GGA-PBE predicts that AlIn₄N₃Sb₂ (Cm) has a cell volume per atom of 20.9 Å³ per atom. DFT-LDA gives ordered ScGa₀.₅Al₀.₅S₃ (R3) an orientationally averaged effective hole mass (harmonic average) of 0.398 mₑ. GGA-PBEsol gives SnTa₂S₆ (C2/m) (remark: doubtful: it includes the strain energy of another functional's geometry) a ΔEf of -0.82 eV atom⁻¹. PET-OMat-S (machine-learned potential) gives ZnMnCa (P4/nmm) a bulk elastic modulus of 34 GPa. PET-OMat-S (machine-learned potential) predicts that B₆NSb₅ (P3m1) has a cell volume per atom of 16.6 Å³ per atom. r²SCAN predicts that Cr₃CuLuO₈ (P3m1) has a magnetization M of 0.46 μB per atom. HSE06+D3(BJ) gives SnHfO₄ (P4̄2₁m) a theoretical bandgap energy of 4.38 eV. HSE06@PBE predicts that Cd₅MgSe₃Te₃ (P3m1) (-0.5% axial strain in the [0001] direction) has a theoretical direct band gap of 1.066 eV. r²SCAN predicts that alpha-cristobalite-like carbon dioxide (P4₁2₁2) (-3.6% (001) biaxial strain) has a CBM effective mass of 0.83 mₑ. GGA-PBE predicts that Al3PAs2 (I-4m2) (remark: without LO-TO splitting) has a maximum zone-center phonon frequency (no LO-TO splitting) of 416 cm⁻¹. GGA-PBE predicts that ordered K₀.₅Li₀.₅Ta₀.₅Nb₀.₅O₃ (R3) has a CBM effective mass of 0.88 mₑ. PBE+U gives Sn₂NiGd₃ (Pnma) a lattice constant a of 12.24 Å, a b lattice parameter of 4.361 Å and a length of lattice vector c of 11.88 Å. HSE06@PBE predicts that ordered Sr₀.₅Ca₀.₅HfO₃ (P4/mmm) has a theoretical bandgap energy of 5.52 eV. DFT-LDA predicts that monoclinic hafnium(IV) oxide (P2₁/c) has a theoretical direct band gap of 4.066 eV. Experiment gives HfO2 (P21/c) a smallest direct gap of 5.61 eV (monoclinic, powder, 300 K, diffuse reflectance). SevenNet-0 (machine-learned potential) predicts that ordered MgSn₀.₅Ge₀.₅O₃ (R3) (pressure: 8 GPa) has a lowest zone-center optical phonon frequency (negative if imaginary) of 167.3 cm⁻¹. r²SCAN gives Ga₃Te₂S (P3̄m1) a mass density of 6.056 g/cm^3, a ⟨dNN⟩ of 2.788 Å, a lattice constant a of 4.007 Å, a length of lattice vector c of 9.790 Å and a Ga-site bond length averaged over the 6 nearest neighbours of 2.834 Å. GGA-PBEsol predicts that SrBiO2I (Cmcm) has a CBM effective mass of 0.54 mₑ. GGA-PBE gives NiPt₂Fe (Cmmm) a magnetization M of 0.00 μB per atom. MS2 gives cubic perovskite PbSnO3 (Pm-3m) (at 4 GPa, started as Pmmm) a theoretical bandgap energy of 2.31 eV. Measurements on PbSnO3 (Fd-3m) at ambient pressure find a band gap of 2.8 eV (powder, UV-vis diffuse reflectance). WC predicts that B2 cobalt monoaluminide (Pm3̄m) (remark: doubtful: it includes the strain energy of another functional's geometry) has an energy relative to the P2/m phase of -185.2 meV per atom. GGA-PBE predicts that NbTiSr₂O₆ (P4/mmm) (+1.6% biaxial (100) strain at constant perpendicular cell length) has a theoretical bandgap energy of 0.00 eV. PET-OMat-S (machine-learned potential) predicts that LiAuB2C2 (P-3m1) has a ΔEf of 0.00 eV atom⁻¹. GGA-PBEsol gives AgInAsCl (P3m1) (-2% biaxial strain in the (0001) plane) a theoretical bandgap energy of 0.20 eV. HSEsol predicts that ordered SrZr₀.₅Ti₀.₅O₃ (Fm3̄m) has a theoretical direct band gap of 3.807 eV.